formula	symmetry	system	functional	result	measured
rock-salt TiC	Fm-3m, cubic	-	MACE-MPA-0 (machine-learned potential)	heat of formation -0.88 eV atom⁻¹	formation enthalpy = -184.1 kJ/mol (298.15 K, oxygen bomb calorimetry)
marcasite-type RuAs2	Pnnm	-	LAK	atomic volume 17.5 Å^3/atom	volume = 16.61 Å³/atom (diffraction)
Hf1 O4 Ti1	I-4m2, tetragonal	+1.6% biaxial strain in the (001) plane	DFT-LDA	minimum optical phonon frequency ω_min at the Γ point (imaginary modes negative) -138.2 1/cm	-
I1 Rb1	P6_3/mmc, hexagonal	at 1 GPa	GGA-PBE	second-order elastic constant C33 23.87 GPa; second-order elastic constant C44 9.60 GPa	-